First-principles data

We ran WC on tetragonal rhodium nickel phosphide RhNiP in P4/nmm and found that its theoretical band-gap energy is 0.00 eV.
When alpha-V2O5 in Pmmn is calculated with r2SCAN+D3(BJ)-ATM, the theoretical band-gap energy is 2.13 eV. In experiments on V2O5 (Pmmn), the optical gap is 2.38 eV (orthorhombic layered (Pmmn), optical reflectance).
We ran r2SCAN on hexagonal Nb3CN2 in P-62m and found that its theoretical band-gap energy is 0.00 eV.
When HfWTi2Si4 in Pmm2 is calculated with MS2, the theoretical band-gap energy is 0.00 eV.
When monoclinic PtSn2S4Se2 in C2/m (-1% (100) biaxial strain) is calculated with GW (G0W0 from HSE06), the theoretical band-gap energy is 1.57 eV.
We ran vdW-DF-C09 on RhAu2Zn3 in P4/mmm and found that its theoretical band-gap energy is 0.00 eV.
We ran WC on tetragonal Sn2SeTe in P4/nmm and found that its theoretical band-gap energy is 0.00 eV.
We ran AM05 on monoclinic yttrium aluminum silicide Y2AlSi2 in C2/m and found that its theoretical band-gap energy is 0.00 eV.
We ran HSE06 on orthorhombic HfSi2GeO8 in Cmm2 and found that its theoretical band-gap energy is 4.66 eV.
When monoclinic zinc bismuth iodide Zn3BiI3 in Pm is calculated with PBEsol, the theoretical band-gap energy is 0.25 eV.
We ran B1WC on MgZnSe2 in P3m1 (-1% uniaxial strain along [0001]) and found that its theoretical band-gap energy is 2.63 eV.
When 1T-SnSe2 in P-3m1 (+3% biaxial strain in the (0001) plane, other dimensions held) is calculated with GW (G0W0 from HSE06), the theoretical band-gap energy is 1.43 eV. Experiment gives unstrained SnSe2 (P-3m1) a band gap of 1.0 eV.
When trigonal platinum lead bismuth oxide PtPbBiO6 in P312 (-1.2% (0001) biaxial strain) is calculated with PBEsol, the theoretical band-gap energy is 0.00 eV.
When tetragonal intermetallic VNi2Ag in P4/mmm is calculated with vdW-DF2, the theoretical band-gap energy is 0.00 eV.
When tetragonal SnZn2GeN4 in I-4 (+1% [001] uniaxial strain) is calculated with PBEsol0+SOC, the theoretical band-gap energy is 2.59 eV.
When monoclinic Rb2GeSeTe in P2_1/m is calculated with vdW-DF-cx, the theoretical band-gap energy is 0.78 eV.
We ran RS-DDH on tetragonal Zn2AsBr in I-42d and found that its theoretical band-gap energy is 2.25 eV.
When In2AlGaSe6 in P1 (at 4 GPa) is calculated with r2SCANh, the theoretical band-gap energy is 2.07 eV.
When Ti4C2SbP in P-6m2 is calculated with HISS, the theoretical band-gap energy is 0.00 eV.
We ran HSE06 on tetragonal intermetallic CaHfNbIr2 in I-4m2 (fixed CaTiNbIr2 cell) and found that its theoretical band-gap energy is 0.00 eV.
We ran LDA on tetragonal intermetallic Co4Zn in I4/m and found that its theoretical band-gap energy is 0.00 eV.
We ran r2SCAN+SOC on PbO2 in I41/amd (+3% biaxial strain in the (100) plane) and found that its theoretical band-gap energy is 0.00 eV. Experiment gives unstrained PbO2 (β, P42/mnm) an optical gap of 1.7 eV.
We ran HSE06 on TlInSe2O6F2 in Pm and found that its theoretical band-gap energy is 3.11 eV.
We ran HSE06 on rhombohedral TiNa2TeO6 in R3 ((0001) biaxial strain, ε_∥ = -2.4%, ε_⊥ = 0) and found that its theoretical band-gap energy is 4.80 eV.
We ran TPSS on MgZrNi2 in P4/mmm and found that its theoretical band-gap energy is 0.00 eV.
When rhombohedral Al3Ga2P3As2 in R3m (+1% (0001) biaxial strain) is calculated with HSEsol, the theoretical band-gap energy is 1.88 eV.
We ran DD-PBE0 on CaIn2O4 in P21/m and found that its theoretical band-gap energy is 4.36 eV. In experiments on CaIn2O4 (orthorhombic, Pnma), the band gap is 3.88 eV (powder, diffuse reflectance).
We ran DD-PBE0 on rhombohedral CdSrNBr in R-3m and found that its theoretical band-gap energy is 2.15 eV.
When tetragonal intermetallic TaNbZn2 in P4/mmm is calculated with HSE06, the theoretical band-gap energy is 0.00 eV.
We ran HSE06 on monoclinic hafnium titanium vanadium nitride Hf2TiVN2 in Pm and found that its theoretical band-gap energy is 0.00 eV.
When In2AlPAs2 in Cm is calculated with TASK, the theoretical band-gap energy is 1.84 eV.
We ran HSE06 on monoclinic cesium cadmium tin telluride Cs2Cd2SnTe4 in C2/m (-3% [100] uniaxial strain) and found that its theoretical band-gap energy is 1.66 eV.